DFT results

- ordered Hf0.25Zr0.25Ti0.5O2 (I-4): GGA-PBEsol calculated widest DOS gap near the Fermi level EF 3.097 eV, calculated energy gap between occupied and unoccupied states 3.097 eV
- Mo1 S1 Se1, arsenic incorporated on the sulfur sublattice (As_{S}) in a sheet, x_As = 14.3%: PW91 (remark: doubtful: the moment doesn't fit the electron count, so bands are partly filled on this k-mesh) calculated widest DOS gap near the Fermi level EF 1.619 eV, calculated energy gap between occupied and unoccupied states 0.000 eV
- Al3 As1 P2 (P3m1): r²SCAN calculated widest DOS gap near the Fermi level EF 1.711 eV, calculated energy gap between occupied and unoccupied states 1.711 eV
- As1 Se3 Tl3 (R3m): B3LYP calculated widest DOS gap near the Fermi level EF 1.965 eV, calculated energy gap between occupied and unoccupied states 1.965 eV; vs measured: band gap = 1.3 eV
- Ge1 O8 Ti1 Zr2 (Pmmm): GGA-PBE calculated widest DOS gap near the Fermi level EF 1.464 eV, calculated energy gap between occupied and unoccupied states 1.464 eV
- Ga1 In1 O3 (Cm), neutral vacancy on the oxygen sublattice (V_{O}) (site 2 of 6), cell size N_atoms = 30: GGA-PBEsol calculated widest DOS gap near the Fermi level EF 1.867 eV, calculated energy gap between occupied and unoccupied states 1.867 eV; vs measured: undoped Ga1 In1 O3 (β-Ga2O3 type, C2/m): band gap = 3.3 eV (approximate)
- As2 S6 Sn1 Tl2 (P-3), neutral sulfur on the thallium site (S_{Tl}), cell size N_atoms = 33: HSE06@PBE (remark: doubtful) calculated widest DOS gap near the Fermi level EF 0.970 eV; vs measured: undoped As2 S6 Sn1 Tl2 (P-3): band gap = 1.68 eV (powder, diffuse reflectance)
- zinc-blende CdSe: DFT-LDA calculated widest DOS gap near the Fermi level EF 0.372 eV, calculated energy gap between occupied and unoccupied states 0.372 eV; vs measured: band gap = 1.7 eV (sphalerite, 300 K, direct)
- ordered Si0.5Ge0.5C (P-4m2), neutral vacancy on the carbon sublattice (V_{C}) (next to 4 Ge), cell size N_atoms = 32: HSE calculated widest DOS gap near the Fermi level EF 1.473 eV, calculated energy gap between occupied and unoccupied states 0.000 eV
- ordered AgIn0.5Ga0.5Te2 (I-4), tin incorporated on the gallium sublattice (Sn_{Ga}), 1 in every 4 substituted: r²SCAN calculated widest DOS gap near the Fermi level EF 0.303 eV, calculated energy gap between occupied and unoccupied states 0.000 eV; vs measured: AgIn0.5Ga0.5Te2 (alloy, I-42d): band gap = 1.16 eV (film, 295 K, optical absorption edge)
- C2 Si1 Zr1 (P3m1), gallium incorporated on the silicon sublattice (Ga_{Si}) (site 1 of 3), x_Ga = 11.1%: GGA-PBE calculated widest DOS gap near the Fermi level EF 0.372 eV, calculated energy gap between occupied and unoccupied states 0.000 eV
- Ti2N2ClBr (R3m): HSE calculated widest DOS gap near the Fermi level EF 1.562 eV, calculated energy gap between occupied and unoccupied states 1.562 eV
- In2Si2O7 (C2/m): HSE06@PBE calculated widest DOS gap near the Fermi level EF 4.656 eV, calculated energy gap between occupied and unoccupied states 4.656 eV
- H2 N1 Na1 (Fddd): r²SCAN (remark: doubtful: it relaxed to a cell whose proportions differ from the given one's by over 8%) calculated widest DOS gap near the Fermi level EF 2.440 eV, calculated energy gap between occupied and unoccupied states 2.440 eV
- Ba2 La1 Nb1 O6 (C2/m), scandium incorporated on the lanthanum sublattice (Sc_{La}), 1 in every 4 substituted: vdW-DF calculated widest DOS gap near the Fermi level EF 2.961 eV, calculated energy gap between occupied and unoccupied states 2.961 eV
- B1 Ga1 P2 (P3m1), at a (0001) biaxial strain of +0.5%: GGA-PBEsol calculated widest DOS gap near the Fermi level EF 0.350 eV, calculated energy gap between occupied and unoccupied states 0.350 eV
- ordered In0.25Ga0.75Se0.75S0.25 (P3m1): HSE06@PBE calculated widest DOS gap near the Fermi level EF 1.407 eV, calculated energy gap between occupied and unoccupied states 1.407 eV
- Br1 N1 Sr2 (R-3m): GGA-PBE calculated widest DOS gap near the Fermi level EF 1.849 eV, calculated energy gap between occupied and unoccupied states 1.849 eV
- SnSi4C5 (I-4), neutral C-on-Si antisite, 40-atom cell: PBE0@PBE calculated widest DOS gap near the Fermi level EF 3.103 eV, calculated energy gap between occupied and unoccupied states 3.103 eV
- Al2 In1 O6 Sc1 (R3), yttrium incorporated on the scandium sublattice (Y_{Sc}), 1 in every 4 substituted: GGA-PBE calculated widest DOS gap near the Fermi level EF 3.239 eV, calculated energy gap between occupied and unoccupied states 3.239 eV
- Ba2 O6 Pb1 Zr1 (Fm-3m), neutral lead on the barium site (Pb_{Ba}), cell size N_atoms = 40: HSE06@PBE calculated widest DOS gap near the Fermi level EF 4.045 eV, calculated energy gap between occupied and unoccupied states 4.045 eV
- TiSiO4 (Cmmm): PBE0 calculated widest DOS gap near the Fermi level EF 3.398 eV, calculated energy gap between occupied and unoccupied states 3.398 eV
- MgZn4SSe4 (R3m), neutral Se vacancy (site 1 of 4), 30-atom cell: HSE06@PBE calculated widest DOS gap near the Fermi level EF 2.025 eV, calculated energy gap between occupied and unoccupied states 2.025 eV
- ordered ZnS0.625Se0.375 (P3m1), phosphorus incorporated on the sulfur sublattice (P_{S}) (site 1 of 5), x_P = 20%: SCAN calculated widest DOS gap near the Fermi level EF 1.091 eV, calculated energy gap between occupied and unoccupied states 0.000 eV
- 2H-WS2 (P63/mmc): HSE06@PBE calculated widest DOS gap near the Fermi level EF 1.496 eV, calculated energy gap between occupied and unoccupied states 1.496 eV; vs measured: band gap = 1.3 eV (approximate)
- Al5P4As (I-4): GGA-PBE calculated widest DOS gap near the Fermi level EF 1.582 eV, calculated energy gap between occupied and unoccupied states 1.582 eV
- Al5 In1 N6 (P31m), zinc incorporated on the aluminum sublattice (Zn_{Al}) (site 1 of 2), 1 in every 15 substituted: HSE calculated widest DOS gap near the Fermi level EF 3.098 eV, calculated energy gap between occupied and unoccupied states 0.780 eV, cell spin magnetic moment 1 Bohr magnetons, largest local magnetic moment (spin contribution) 0.404 Bohr magnetons
- CdI2-type MgBr2 (P-3m1), under -0.5% of biaxial strain in the (0001) plane: PBEsol+D3 calculated widest DOS gap near the Fermi level EF 4.444 eV, calculated energy gap between occupied and unoccupied states 4.444 eV; vs measured: unstrained MgBr2 (P-3m1): band gap = 8.2 eV
- Hf2N2S (Immm): GGA-PBEsol calculated widest DOS gap near the Fermi level EF 2.002 eV, calculated energy gap between occupied and unoccupied states 2.002 eV
- Ba4 K1 O1 Sb3 (Fmmm), strontium incorporated on the barium sublattice (Sr_{Ba}), 1 in every 16 substituted: r²SCAN+D3(BJ) calculated widest DOS gap near the Fermi level EF 1.291 eV, calculated energy gap between occupied and unoccupied states 1.291 eV
- Be4 Cd1 S3 Se2 (Cm), neutral oxygen interstitial defect (O_{i}), cell size N_atoms = 30: HSE06@PBE calculated widest DOS gap near the Fermi level EF 2.676 eV, calculated energy gap between occupied and unoccupied states 2.676 eV
- ordered In0.8Ga0.2P0.8As0.2 (Cm), neutral arsenic on the phosphorus site (As_{P}) (site 1 of 4), cell size N_atoms = 30: PBE0 calculated widest DOS gap near the Fermi level EF 1.359 eV, calculated energy gap between occupied and unoccupied states 1.359 eV